First-principles data

Q: What does revPBE give for the (110) surface of MgLaAuAl in F-43m (12.7 Å film)?
A: The electron work function is 3.01 eV.

Task: estimate the PBE+D3(BJ) result for the (0001) surface plane of Sn in P63/mmc, hexagonal (15.3 Å film, hydrogen-capped) (remark: doubtful).
Answer: density of states N(E) averaged over approximately EF ± 0.2 eV 0.024 states/eV per atom

Task: estimate the HSE06@PBE result for the (11-20) surface plane of ordered Cd0.25Zn0.75S in P3m1, trigonal (9.8 Å film).
Answer: theoretical band gap 3.19 eV
In the lab, Cd0.25Zn0.75S (alloy, P63mc) shows a band gap of 3.2 eV (film, optical absorption).

Task: estimate the WC result for TaW2 in Fmmm, orthorhombic.
Answer: density of states N(E) averaged over approximately EF ± 0.2 eV 0.439 states/eV per atom and average Fermi velocity 7.914 10⁵ m/s

Q: What does DFT (PBEsol) give for In substituting for Al (10-fold site) in RuCuAl4 in R-3m (1 in 16)?
A: The substitutional energy is 0.90 eV.

Q: What does rev-vdW-DF2 give for SnSb2Te4 in R-3m, rhombohedral?
A: The lattice parameter a is 4.370 Å, the length of lattice vector c is 41.44 Å, the volumetric mass density is 6.342 g cm⁻³, the mean nearest-neighbour distance is 3.084 Å and the mean interlayer spacing ⟨d⟩ is 13.81 Å.
Measurements on it find a = 4.298, c = 41.57 Å (X-ray diffraction) and a density of 6.493 g/cm³ (trigonal, calculated from lattice parameters).

Task: estimate the r2SCAN meta-GGA result for beta-Sn3N4.
Answer: atomic volume 16.6 A^3/atom

Q: What does DFT (PBEsol) give for an O-on-F substitution (O_F) in matlockite-type SrFCl in P4/nmm, tetragonal (25% O)?
A: The net μ_spin per cell is 1 μ_B and the largest single-site spin moment (m_max) is 0.424 μ_B.

Q: What does GFN1-xTB (tight binding) give for In4AlGaP4As2 in C222?
A: The atomic volume is 25.0 A^3/atom.

Q: What does DFT (PBE) give for 4H-BaMnO3 (remark: not the ground state)?
A: The largest single-site spin moment (m_max) is 2.702 μ_B.
In experiments on BaMnO3 (P63cm), the ordered moment is 1.31 μB (for Mn, at 1.7 K, by neutron diffraction, on a powder).

Q: What does HSE06@PBE give for a 2D sheet of WTeS in C2/m, monoclinic (1 layer)?
A: The valence band maximum below the vacuum level is 4.96 eV.

Q: What does DFT (PBEsol) give for the (11-20) surface plane of Y3Si2I in P-3m1, trigonal (6.2 Å film)?
A: The electron work function is 3.53 eV.

Q: What does PBE+D3 give for the (110) surface of B2 AuMg in Pm-3m (9.2 Å film)?
A: The electron work function is 4.04 eV.

Task: estimate the LAK result for As substituting for Sb in ZrTiAl2Sb2 in F222 (12.5% As).
Answer: density of states N(E) averaged over approximately EF ± 0.4 eV 0.403 states/eV per atom

Q: What does r2SCAN meta-GGA give for a Cu-on-Zn substitution (Cu_Zn) in CaZn2Sb2 in P-3m1, trigonal (1 in 12)?
A: The density of states N(E) averaged over approximately EF ± 0.4 eV is 0.111 states/eV per atom.

Task: estimate the DFT (PBE) result for the (010) surface of TiTaSi4 in Amm2 (3.5 Å film) (remark: doubtful: it includes the strain energy of another functional's geometry).
Answer: surface energy γ 2.01 J/m2